First-principles data

| compound | symmetry | system | method | remark | atomic volume [Å3/atom] | experiment |
|---|---|---|---|---|---|---|
| InGa2BN4 | No. 6 | - | LAK | - | 11 | - |
| Ti5CN4 | I4/m | -0.8% biaxial strain in the (001) plane | DFT (PBEsol) | - | 9 | - |
| Cd3Se2Te | No. 156 | - | bond-order (force field) | - | 30 | - |
| simple cubic Sb | - | 1 GPa | DFT (PBE) | - | 30 | Sb (Pm-3m) at ambient pressure: volume = 31.55 Å³/atom (diffraction) |
| KNbSe2 | No. 194 | - | PET-OMAD-S (machine-learned potential) | - | 22 | volume = 22.34 Å³/atom (diffraction) |
| LaPdAl3 | I4mm | - | DFT (r2SCAN) | - | 20 | - |
| ordered Hf0.5Ti0.5O2 | No. 119 | - | DFT (PBEsol) | - | 13 | - |
| Rb2AgInCl6 double perovskite | Fm-3m | -0.5% biaxial strain in the (001) plane | DFT (r2SCAN) | - | 28 | - |
| Nb7Co6B2C6 | No. 175 | - | DFT (PBE) | - | 11 | - |
| La2TiVO6 | No. 123 | - | DFT (PBE) | - | 12 | - |
| MnTaSe2Te2 | No. 187 | - | rVV10 | not the ground state | 24 | - |
| TiTaC2 | No. 166 | - | DFT (PBEsol) | - | 10 | - |
| tetragonal BiOCl | - | 2 GPa | PBE+D3(BJ) | - | 18 | BiOCl (P4/nmm) at ambient pressure: volume = 18.49 Å³/atom (293 K, diffraction) |
| HfSnO4 | No. 65 | - | DFT (PBE) | - | 13 | - |
| HfTaTiVSi8 | No. 8 | - | DFT (PBEsol) | - | 14 | - |
| NbRu | P4/mmm | - | DFT (PBE) | - | 16 | volume = 15.21 Å³/atom (diffraction) |
| GaP | - | - | DFT (PBE) | - | 21 | volume = 20.24 Å³/atom (diffraction) |
| ScAl3O6 | No. 8 | (100) biaxial strain, ε = +0.5% | rigid-ion Morse (force field) | - | 10 | - |
| ordered NiGe0.5Si0.5 | No. 31 | - | DFT (PBE) | - | 13 | - |
| cubic PdSe2 | - | (110) biaxial strain, ε = +1.5% | DFT-LDA | - | 19 | unstrained PdSe2 (Pbca): volume = 21.20 Å³/atom (diffraction) |
| ordered Ga0.25Al0.75N | No. 156 | (0001) biaxial strain, ε = -1% | DFT (PBEsol) | - | 11 | - |
| Sr6GaAs5 | No. 193 | - | DFT (PBEsol) | - | 33 | - |
| NbWS4 | No. 8 | (100) biaxial strain, ε = +2.4% | PBE+D3(BJ) | - | 18 | - |
| Cd2Sn2Se3S | I4/mmm | at 1 GPa | DFT (r2SCAN) | - | 24 | - |
| wurtzite ZnTe | - | (0001) biaxial strain, ε = +1% | MACE-MPA-0+D3(BJ) (machine-learned potential) | - | 29 | unstrained ZnTe (P63mc): volume = 27.59 Å³/atom (diffraction) |
| Ti3W4 | No. 69 | - | PET-MAD-S 1.6 (machine-learned potential) | - | 16 | - |
| beta-CoAl | - | - | DFT (PBE) | - | 12 | - |
| MoTi2C2Si | No. 187 | - | DFT-LDA | - | 11 | - |
| LiMg2Ag | No. 225 | uniaxially strained by +1.5% along [111] | r2SCAN+D4 | - | 18 | - |
| Zn2SnGeO6 | No. 146 | - | rigid-ion Morse (force field) | - | 10 | - |
| ordered NiGa0.5Al0.5 | No. 225 | - | PET-OMat-S (machine-learned potential) | - | 12 | - |
| AlBN2 | No. 164 | - | r2SCAN+rVV10 | - | 11 | - |